First-principles data

compound & space group & system & theory & calculated E$_{g}$ (direct) [eV] & expt. \\
\hline
CdMgS$_{2}$ & P$\bar{4}$m2 & (001) biaxial strain, ε = +3% & GW (G0W0@PBE) & 3.253 & - \\
antifluorite dipotassium telluride & - & - & HSE06@PBE & 2.988 & - \\
vacancy-ordered double perovskite Rb2TeBr6 & Fm-3m & - & HSE06@PBE & 2.863 & - \\
LiPN$_{2}$ & I$\bar{4}$2d & external pressure of 20 GPa & PBEsol & 4.141 & - \\
cadmium(II) telluride & - & - & PBE+SOC & 0.462 & band gap 1.47 eV (zinc blende, 298 K) \\
Ruddlesden-Popper Sr2TiO4 & I4/mmm & - & PBE0 & 4.413 & - \\
gallium monoarsenide & - & - & GW (G0W0@LDA) & 0.989 & band gap 1.43 eV (zincblende) \\
YKO$_{2}$ & R$\bar{3}$m & - & HSE06 & 5.849 & - \\
TiSi$_{2}$C$_{3}$ & P3m1 & (0001) biaxial strain, ε = -1.5% & HSE06 & 2.027 & - \\
B3 zinc monoxide & - & external pressure of 15 GPa & RPBE & 0.791 & ZnO (zinc blende, F-43m) at ambient pressure: band gap 3.27 eV \\
corundum-type gallium sesquioxide & - & external pressure of 3 GPa & GLLB-SC & 5.226 & Ga2O3 (α (corundum), R-3c) at ambient pressure: smallest direct gap 5.3 eV \\
antifluorite dirubidium selenide & Fm$\bar{3}$m & (001)-plane biaxial strain: -2.25%, cell clamped out of plane & HSE06@PBE & 3.096 & - \\
AlGaInN$_{3}$ & P3m1 & - & GW (G0W0@PBE) & 1.677 & - \\
zinc-blende boron nitride & - & (001) biaxial strain, ε = +3% & GW (G0W0@PBE) & 10.32 & BN (hexagonal (layered), P63/mmc): smallest direct gap 6.42 eV (film, 300 K, photocurrent excitation spectroscopy) \\
In$_{3}$GaN$_{4}$ & R$\bar{3}$m & - & SCAN & 0.724 & - \\
antifluorite disodium telluride & - & - & GW (G0W0@PBE) & 3.517 & - \\
K2S & Fm-3m & at 8 GPa & GW (G0W0@PBE) & 5.340 & - \\
hexagonal lanthanum sesquioxide & P$\bar{3}$m1 & uniaxial strain ε = -3.6% along [0001] & PBEsol & 3.887 & La2O3 (C-form, Ia-3): optical gap 5.6 eV (film, onset of strong absorption, UV absorption edge) \\
AlBNAs & R3m & at 6 GPa & HSE06 & 1.630 & - \\
ZnCdS$_{2}$ & P$\bar{4}$m2 & - & GW (G0W0@PBE) & 2.400 & - \\
CuAu-I AlGaAs$_{2}$ & - & uniaxial strain ε = -2.4% along [001] & GW (G0W0@PBE) & 1.765 & - \\
dilithium cyanamide & I4/mmm & external pressure of 9 GPa & GW (G0W0@PBE) & 5.976 & - \\
ilmenite-type magnesium titanium trioxide & - & external pressure of 2.5 GPa & PBEsol & 3.634 & MgTiO3 (R-3) at ambient pressure: band gap 3.7 eV (298 K) \\
PdBa$_{2}$O$_{3}$ & Immm & - & LAK & 0.890 & - \\